First-principles data

At the r2SCAN meta-GGA level, Cu$_{2}$MgS$_{2}$Se$_{2}$Si (space group Fmm2) shows a lattice constant a of 7.812 Å, a lattice constant b of 7.832 Å, a lattice constant c of 10.55 Å, a density of 4.133 g/cm³, a mean distance to the nearest neighbour of 2.263 Å and a shortest distance between two atoms of 2.160 Å.
According to PBEsol+DMFT, Mn2SnPb3 (space group Fmm2) has a largest lasting moment of a d shell in the paramagnet of 3.103 μB and a largest instantaneous moment of a d shell of 3.348 μB.
At the PET-OMat-S (machine-learned potential) level, Ag$_{3}$Cu$_{5}$Ti (space group Imm2) shows a formation energy of 0.1 eV per atom.
At the r2SCAN meta-GGA level, a (100) slab of CaFSe$_{2}$Y (space group P4/nmm) (t$_{film}$ = 5.9 Å) shows a mean distance to the nearest neighbour of 2.527 Å, a distance between the film's outermost nuclei of 4.724 Å and a shortest distance between two atoms of 2.190 Å.
At the GGA-PBEsol level, the (010) surface of CuIn2Se3Cl (space group Cm) (6.1 Å film) shows an electron affinity of 4.5 eV.
According to GGA-PBEsol, the point defect $\mathrm{Sn_{Ga}}$ in ordered Ga$_{0.25}$Al$_{0.75}$P$_{0.5}$As$_{0.5}$ (space group Cmm2) (1 out of 4) has a substitution energy of 1.4 eV.
At the GGA-PBEsol level, Ag substituting for Cu in CuInCrS4 (space group Imma) (1 in 4) shows a substitution energy of 0.4 eV.
At the rev-vdW-DF2 level, the point defect $\mathrm{Zn_{i}}^{×}$ in Ca$_{5}$MgZn$_{2}$ (space group Fmmm) (calculated in a cell of 32 atoms) shows a density of states within about 0.4 eV of the Fermi level of 0.940 states/eV per atom.
At the HSE06 hybrid DFT level, CoNi$_{2}$RuSi$_{8}$ (space group Fmmm) shows a density of states within about 0.4 eV of the Fermi level of 0.214 states/eV per atom.
According to rVV10, I$_{4}$LiSc (space group C2/m) has a shear modulus (Hill average) of 9.80 GPa, a Young's modulus (Hill average) of 24.88 GPa and a Poisson's ratio (Hill average) of 0.270.
According to PET-MAD-S 1.6 (machine-learned potential), the point defect $\mathrm{V_{Rh}}^{×}$ in Ge$_{2}$LaRh (space group Cmcm) (32 atoms per supercell, pure elements as reference) has a formation energy of 1.6 eV.
At the r2SCAN+D3(BJ) level, ordered Zr$_{0.5}$Ti$_{0.5}$Te$_{2}$ (space group P2/m) shows a lattice constant a of 6.622 Å, a lattice constant b of 3.883 Å, a lattice constant c of 6.739 Å, a density of 6.223 g/cm³, a mean distance to the nearest neighbour of 2.806 Å and a mean distance from Zr to its 6 nearest neighbours of 2.879 Å. When Zr0.5Ti0.5Te2 (P2/m) is measured, c = 6.55 Å (X-ray diffraction, on the paper's own axes).
According to GGA-PBEsol, AuCo$_{3}$Sn$_{2}$ (space group P$\bar{3}$m1) has an elastic constant C13 of 101.7 GPa, an elastic constant C33 of 273.4 GPa, an elastic constant C44 of 46.48 GPa, a largest spin moment on one atom of 0.825 μB, a Poisson's ratio (Hill average) of 0.351 and a longitudinal speed of sound in a polycrystal of 4.481 km/s.
According to TPSS, BaMoSe$_{3}$W$_{2}$ (space group P2$_{1}$/m) has a density of states within about 0.4 eV of the Fermi level of 0.411 states/eV per atom.
At the GGA-PBEsol level, a (100) slab of ordered CdS$_{0.4}$Se$_{0.6}$ (space group I$\bar{4}$m2) (t$_{film}$ = 6.3 Å) shows an electron affinity of 4.2 eV.
According to GGA-PBEsol, BiGaGe$_{2}$ (space group I$\bar{4}$2d) has an elastic constant C33 of 78.44 GPa, an elastic constant C44 of 33.29 GPa, a Poisson's ratio (Hill average) of 0.279, a longitudinal speed of sound in a polycrystal of 3.669 km/s, a transverse speed of sound in a polycrystal of 2.031 km/s and an elastic Debye temperature of 223.7 K.